First-principles data

monoclinic Zr3InC(100) surface in C2/m, No. 12, 9.7-Å-thick slab by r2SCAN+SOC → E_surf 1.73 J m⁻²
trigonal SrPtWO6 in P312, No. 149 by r2SCAN → formation energy -2.02 eV per atom
monoclinic Ba3Zn2Sn2 in C2/m, No. 12, Al replacing Zn, 1 in every 8 substituted by HSE06 → substitution energy E_sub 0.10 eV
orthorhombic Ga6PAs4Sb in Pmm2, No. 25, neutral Sb-on-Ga antisite (site 3 of 6), 24-atom supercell by r2SCAN → average nearest-neighbor outward relaxation at the defect site 0.264 Å, largest displacement of a host atom 0.310 Å
cubic Cu3Ge in Pm-3m, No. 221 by HISS → N(E) within ~0.2 eV of EF 0.230 states/eV per atom, Fermi velocity averaged over the Fermi surface 13.39 10⁵ m/s
monoclinic Sn4S5SeTe2 in Pm, No. 6, Cl replacing S (site 5 of 5), 1 in every 10 substituted by r2SCAN+SOC (remark: doubtful: it includes the strain energy of another functional's geometry) → substitution energy E_sub -0.49 eV
orthorhombic Ca4N2Se in Cmcm, No. 63, Br replacing Se, 1 in every 4 substituted by DD-RSH-CAM (remark: doubtful) → total spin moment ms of the cell 0.500 μ_B, largest atomic spin magnetic moment 0.039 μ_B
orthorhombic Mo3Pd13 in Amm2, No. 38, neutral Mo vacancy (next to 1 Mo and 11 Pd), Mo-rich limit, 32-atom supercell by PBEsol → formation enthalpy 1.76 eV
Pd2AuBi in Fm-3m, (110) surface, 7.0 Å film by r2SCAN+SOC → N(E) within ~0.2 eV of EF 0.411 states/eV per atom
monoclinic MgCd2O3 in Cc, No. 9 by r2SCAN → theoretical direct gap Eg,dir 1.046 eV
tetragonal Nb2PtRh5 in P4/mmm, No. 123, well-separated dopants by r2SCAN → pairwise interaction energy ΔE_int (positive = repulsive) 0.098 eV
trigonal Ta2W2S5Se3 in P3m1, No. 156 by rev-vdW-DF2 → N(E) within ~0.4 eV of EF 0.351 states/eV per atom
orthorhombic Zn3S2Se(110) surface in Cmc21, No. 36, 11.3-Å-thick slab by PBEsol → E_vac − E_VBM 5.97 eV
BaMoF6, (11-20)-cut slab, approximately 11 Å thick, indexed in the ordered unit cell, with Cl on the outermost F sites by HSE06 → net magnetic moment μ 0.25 μ_B/atom
tetragonal ScZr2Fe in P4mm, No. 99 by r2SCAN+SOC → N(E) within ~0.4 eV of EF 0.835 states/eV per atom
cubic Co3Al in Fm-3m, No. 225, Ir replacing Co (next to 4 Al and 4 Co), 1 in every 24 substituted by SOGGA (remark: doubtful: it includes the strain energy of another functional's geometry) → substitution energy E_sub -0.10 eV
Cs2SnBr4I2 in I4/mmm, (100) surface, 7.9 Å film by HSE06 → theoretical direct gap Eg,dir 2.388 eV; vs lab value: Cs2SnBr4I2 (alloy, Fm-3m): optical gap = 1.63 eV (film, UV-vis-NIR absorption edge)
1T-NbS2, vanadium replacing Nb, 1 in every 9 substituted by r2SCAN (remark: doubtful) → total spin moment ms of the cell 2.256 μ_B
trigonal SrBPO5 in P31, No. 144 by r2SCANh → theoretical widest gap in the density of states around EF 7.250 eV, theoretical HOMO-LUMO energy gap ΔEHL 7.250 eV
tetragonal AgTaN2 in I-42d, No. 122 by PBEsol (remark: doubtful) → formation energy -0.46 eV per atom
Hf2ZrPd4Si4 in C2/m, neutral Si interstitial, 33-atom cell, from the pure elements by vdW-DF-cx (remark: doubtful: it includes the strain energy of another functional's geometry) → formation enthalpy 2.84 eV
orthorhombic MnRe3Al2 in Amm2, No. 38 by PBEsol (remark: doubtful: it relaxed to a cell whose proportions differ from the given one's by over 8%) → formation energy -0.23 eV per atom
Au3Ag8 in C2/m by r2SCAN → formation energy -0.06 eV per atom
Sr2Ir, (110)-cut slab, about 8 Å thick, with cobalt in place of the outermost iridium by r2SCAN (remark: doubtful: the cell isn't fully relaxed) → theoretical Eg 0.00 eV